Q: What does r2SCAN give for Pb4SSeTe2 (space group P4mm)?
A: The theoretical band gap is 0.6 eV.

Q: What does PBEsol give for Mo2Co3 (space group R-3m)?
A: The magnetic moment per atom is 0.7 μ_B/atom.

Q: What does r2SCAN give for monoclinic ordered Ba0.25Sr0.25Ca0.5ZnGe (space group C2/m)?
A: The average Ge-site bond length (3 nearest neighbors) is 2.496 Å.

Q: What does HSE06+D3(BJ) give for triclinic C6H18N8O6S2 (space group P-1)?
A: The theoretical band gap is 4.3 eV.

Task: estimate the rev-vdW-DF2 result for rhombohedral tin diselenide (space group R-3m) (+3% uniaxial strain along [11-20]).
Answer: volume 27 Å³ per atom
In the lab, unstrained SnSe2 (P-3m1) shows a volume of 25.74 Å³/atom (diffraction).

Task: estimate the r2SCAN+D4 result for trigonal SbS (space group P-3m1) (-1% biaxial strain in the (0001) plane).
Answer: elastic strain energy 1.496 meV per atom and ⟨σ_∥⟩ (tension positive) -0.931 GPa

Task: estimate the LDA result for tetragonal manganese(II) nitride (space group I4/mmm) (+2% biaxial strain in the (001) plane) (remark: not the ground state).
Answer: magnetic moment per atom 1.2 μ_B/atom

Task: estimate the PET-OMat-S (machine-learned potential) result for AlB2-type WB2 (space group P6/mmm).
Answer: G_Hill 112.8 GPa, Hill-averaged Young's modulus 296.5 GPa, C11 519.9 GPa, C12 130.4 GPa, C13 227.5 GPa and C33 267.0 GPa

Task: estimate the HSE06 result for hexagonal AlB2N3 (space group P63/m) (remark: doubtful: it includes the strain energy of another functional's geometry).
Answer: formation energy per atom -1.1 eV atom⁻¹

Q: What does PBEsol give for Zn2STe (space group I-42d)?
A: The lattice parameter a is 5.715 Å, the length of lattice vector c is 11.37 Å, the theoretical density is 5.193 g/cc and the mean nearest-neighbour (NN) spacing is 2.411 Å.

Q: What does HSE06 give for tetragonal PbCuAu2Te4 (space group I-42m)?
A: The D(E) averaged from about 0.2 eV below to about 0.2 eV above E_F is 0.392 states/eV per atom, the G_Hill is 15.20 GPa, the Hill-averaged Young's modulus is 41.46 GPa, the C11 is 62.80 GPa, the C12 is 43.81 GPa and the C13 is 45.25 GPa.

Q: What does AFQMC give for As2TeSeBr2 (space group Pm)?
A: The E_coh per atom is 2.527 eV atom⁻¹.

Q: What does HSE06 give for triclinic MgSb4O8 (space group P-1) (on the lattice of MgBi4O8)?
A: The theoretical lowest direct band-gap energy E_dir is 2.851 eV and the median optical transition energy is 6.749 eV.

Q: What does AM05 give for tetragonal NbTa4C4 (space group I4/m)?
A: The D(E) averaged from about 0.2 eV below to about 0.2 eV above E_F is 0.358 states/eV per atom.

Q: What does r2SCAN+D3(BJ) give for monoclinic Pt2Ta2HfS10 (space group C2/m)?
A: The D(E) averaged from about 0.4 eV below to about 0.4 eV above E_F is 0.289 states/eV per atom.

Task: estimate the rVV10 result for C8H8O2S2 (space group P-1).
Answer: volume 10 Å³ per atom
When it is measured, the volume is 10.90 Å³/atom (293 K, diffraction).

Q: What does r2SCANh give for triclinic ordered Al0.5In0.25Ga0.25Se0.5S0.5 (space group P1)?
A: The theoretical band gap is 2.3 eV.

Task: estimate the MEAM (force field) result for Ni (space group Pm-3n).
Answer: volume 11 Å³ per atom
Experimentally, Ni (Fm-3m) has a volume of 10.94 Å³/atom (diffraction).

Q: What does PBEsol give for rhombohedral Sb6TeO12 (space group R-3)?
A: The lowest optical-branch frequency at the BZ center (negative for an imaginary mode) is 68.93 cm-1, the ε_∞ (isotropic average) is 5.269, the direction-averaged n(0) is 2.295 and the optical anisotropy Δn (n_e − n_o) is 0.247.

Q: What does DD-r2SCANH give for monoclinic Sc2GeO5 (space group C2/c) (+1% uniaxial strain along [010])?
A: The theoretical lowest direct band-gap energy E_dir is 7.481 eV.

Q: What does PBEsol give for cubic CdPd7 (space group Fm-3m) (+1.2% biaxial strain in the (110) plane)?
A: The D(E) averaged from about 0.2 eV below to about 0.2 eV above E_F is 1.454 states/eV per atom, the elastic strain energy is 3.626 meV per atom and the ⟨σ_∥⟩ (tension positive) is 3.212 GPa.

Q: What does HSE12 give for tetragonal ordered WMn2Ge0.5Si0.5 (space group P4/mmm)?
A: The lowest optical-branch frequency at the BZ center (negative for an imaginary mode) is 138.8 cm-1.

Q: What does r2SCAN give for ScAuV2O7 (space group C2) (remark: doubtful: two programs disagree under PBEsol)?
A: The electron effective mass is 2.88 m_0.

Q: What does HSE06 give for trigonal WMnPbO6 (space group P312) (spins parallel)?
A: The magnetic moment per atom is 0.3 μ_B/atom.

Q: What does HSEsol give for tetragonal RhRbCsCl4Br2 (space group I-4m2) (remark: doubtful: the run may have ended in a false, metastable or unconverged electronic or spin state)?
A: The theoretical band gap is 0.0 eV.

Q: What does PET-OMat-S (machine-learned potential) give for CrV2WN4 (space group P-6m2)?
A: The compression modulus is 340 GPa.

Q: What does r2SCAN give for orthorhombic NbTaBa2O7 (space group Amm2) (on the lattice of Sr2TaNbO7)?
A: The hole effective mass (harmonic mean over directions) is 1.644 m_0.

Q: What does r2SCAN give for Cd2Be5S7 (space group R3m)?
A: The theoretical density is 3.400 g/cc, the mean nearest-neighbour (NN) spacing is 2.152 Å, the lattice parameter a is 3.606 Å, the length of lattice vector c is 64.30 Å and the average Be-site bond length (4 nearest neighbors) is 2.164 Å.

Q: What does r2SCAN give for trigonal NaKCsSb (space group P-3m1)?
A: The electron effective mass is 0.18 m_0.

Task: estimate the r2SCAN result for orthorhombic silver telluride (space group Cmcm) (remark: doubtful).
Answer: isotropic Poisson ratio (VRH) 0.338 and longitudinal sound speed in the polycrystalline material 2.444 km/s

Task: estimate the r2SCAN result for V4Pd5Pt3 (space group C2) (+4.5% biaxial strain in the (001) plane).
Answer: lattice parameter a 9.428 Å, unit-cell parameter b 8.703 Å, length of lattice vector c 4.500 Å, theoretical density 12.36 g/cc, mean nearest-neighbour (NN) spacing 2.622 Å and shortest V–neighbor distance in the first coordination shell 2.604 Å

Q: What does SevenNet-l3i5 (machine-learned potential) give for tetragonal Ni4HfS4 (space group I-42m)?
A: The formation energy per atom is -0.6 eV atom⁻¹.